First-principles data

Calculations on the (1 0 0) facet of ZnNi$_2$Co in I4/mmm (3.5-Å-thick slab) with DFT-HSE06 (remark: doubtful: the cells may be in different spin or electronic states, so their differences needn't come from the stated change) yield a net magnetic moment of 0.9 μB/atom.

Calculations on N-site C (site 2 of 3) in VNb$_4$N$_5$ in P$\bar{6}$m2 (1 out of 20) with HSE03 yield a density of states within about 0.4 eV of the Fermi level of 0.175 states/eV per atom.

Calculations on a (001) film of YFe4Sn6 (about 9 Å thick (on the ordered crystal's own axes), with Si for the outermost Sn) with DFT-r2SCAN yield a net magnetic moment of 0.8 μB/atom.

Calculations on SnIn$_2$Pd$_6$Sb in Pmm2 with DFT-PBEsol yield a computed band gap of 0.0 eV.

With r2SCAN+rVV10+SOC, we obtain for Au$_3$Pd$_4$Y in Pmma a density of states within about 0.4 eV of the Fermi level of 0.323 states/eV per atom.

Calculations on In4AsP3S8Se8 in C2 with PET-OMat-S+D3(BJ) (machine-learned potential) yield a shear modulus (Hill average) of 10.49 GPa, a Young's modulus (Hill average) of 27.21 GPa, a highest zone-centre vibration of the computed cell of 544.1 cm⁻¹, an energy of mixing from InPS2Se2 and InAsS2Se2 in the C2 structure of 0.374 meV/atom, a Poisson's ratio (Hill average) of 0.297 and a longitudinal speed of sound in a polycrystal of 2.984 km/s.

Calculations on AlSr$_3$O in Pm$\bar{3}$m with DFT (LDA) yield a density of states within about 0.4 eV of the Fermi level of 0.712 states/eV per atom.

Calculations on the (10$\bar{1}$0) facet of CaSr$_4$Ba$_7$ in P$\bar{3}$m1 (17.5-Å-thick slab) with BEEF-vdW yield a work function of 2.5 eV.

With BEEF-vdW, we obtain for AlLuMgO$_4$ in R3m a hole mass (harmonic mean over directions) of 2.114 m_e.

Calculations on the (11-20) surface of La2Sc3 in R-3m (6.8 Å film) with r2SCAN+SOC (remark: doubtful: it includes the strain energy of another functional's geometry) yield a surface energy of 1.1 J/m2.

Calculations on a neutral S-on-Se antisite in Rb4SSe in P4/mmm (48-atom cell, from the pure elements) with SevenNet-l3i5+D3(BJ) (machine-learned potential) yield a formation energy of -0.1 eV.

Calculations on Ni-site Sn in spinel nickel orthogermanate (x_Sn = 25%) with DFT (LDA) (remark: doubtful: the moment doesn't fit the electron count, so bands are partly filled on this k-mesh) yield a net spin moment of the cell of 4.447 μB and a largest spin moment on one atom of 1.299 μB.

Calculations on Al-site Ge in AlGa$_3$Ca in I4mm (1 out of 9) with DFT-r2SCAN yield a lattice constant a of 4.353 Å, a lattice constant c of 10.67 Å, a mean distance from the doped site to its 5 nearest neighbours of 2.588 Å and a change in volume per atom of 0.156 %.

Calculations on Ga-site Hg in GaZr$_4$Sb in P4/mcc (1 out of 4) with DFT-PBEsol yield a substitution energy of 1.2 eV.

Calculations on a neutral Ge vacancy in AuBaGe in P6$_3$/mmc (vs. pure elements, 24 atoms/cell) with DFT-PBEsol (remark: doubtful) yield a formation energy of 1.1 eV.

With DFT (LDA), we obtain for a neutral Ca interstitial in Ca2CdI6 in P-31m (27-atom cell) (remark: doubtful) a net spin moment of the cell of 0.130 μB and a largest spin moment on one atom of 0.025 μB.

Calculations on half-Heusler IrHfSb in F$\bar{4}$3m with BEEF-vdW yield a computed widest gap near the Fermi level of 0.993 eV and a computed gap between filled and empty levels of 0.993 eV.

Calculations on AgCuPd$_3$Sb in Pm with PET-OMAD-S (machine-learned potential) yield a volume of 15 Å³/atom.

With HSEsol, we obtain for the (1 1 0) facet of CoIr$_3$Si$_2$ in Pmc2$_1$ (6.9-Å-thick slab) a density of states within about 0.2 eV of the Fermi level of 0.335 states/eV per atom, a spin polarisation near the Fermi level of 1.06 % and a largest spin moment on one atom of 2.099 μB.

With DFT-r2SCAN, we obtain for Cu-site Ag in CuZrGe in P4/nmm (1 out of 8) a lattice constant a of 3.824 Å, a lattice constant c of 6.793 Å, a mean distance from the doped site to its 12 nearest neighbours of 2.790 Å and a change in volume per atom of 1.699 %.

With DFT-r2SCAN, we obtain for Ta5Pt in Cmmm a density of states within about 0.4 eV of the Fermi level of 0.776 states/eV per atom.

With HISS, we obtain for the (1 0 0) facet of Pd$_2$Mg in Pnma (10.9-Å-thick slab) (remark: doubtful: it includes the strain energy of another functional's geometry) a surface energy of 1.4 J/m2.

With HISS, we obtain for the (001) surface of NpS2 in P4/nmm (22.4 Å film) a computed band gap of 0.0 eV.

Calculations on Nb$_3$Ti$_2$N$_5$ in C2/m with DFT-PBEsol yield a volume of 10 Å³/atom.

Calculations on Au$_8$Ti in I4/mmm with DFT-HSE06 yield a formation energy of -0.1 eV/atom.

With DFT-r2SCAN, we obtain for AlAgMg$_2$Se$_4$ in I$\bar{4}$2m a formation energy of -1.1 eV/atom.

Calculations on the (11-20) surface of VFe4AlSi2 in R-3m (7.8 Å film) with WC (remark: doubtful: it includes the strain energy of another functional's geometry) yield a surface energy of 2.9 J/m2.

With DFT-HSE06, we obtain for IrRu$_4$Sc$_6$ in Imm2 a volume of 18 Å³/atom.

Calculations on ordered Mg$_{0.5}$Zn$_{0.5}$O in Pmma with DFT-HSE06 yield a computed smallest direct gap of 4.583 eV. Experiment gives Mg0.5Zn0.5O (alloy, P63mc) a band gap of 4.5 eV (film).

Calculations on the (1 0 0) facet of TaYGe in P4/nmm (10.0-Å-thick slab) with DFT (LDA) (remark: doubtful: it includes the strain energy of another functional's geometry) yield a surface energy of 2.0 J/m2.

With DFT-PBEsol, we obtain for a (0001)-oriented film of Co$_2$Se$_3$ (dicobalt triselenide) (~10 Å thick, outermost Co replaced by Mn) (remark: doubtful: the cells may differ in a second way, such as a distortion that only some of them made, so their differences needn't come from the stated change) a density of states within about 0.2 eV of the Fermi level of 0.578 states/eV per atom.

With PET-OMAD-S (machine-learned potential), we obtain for the (1 0 0) facet of Ga$_2$In$_3$PSb$_4$ in Imm2 (8.8-Å-thick slab) a surface energy of 0.4 J/m2.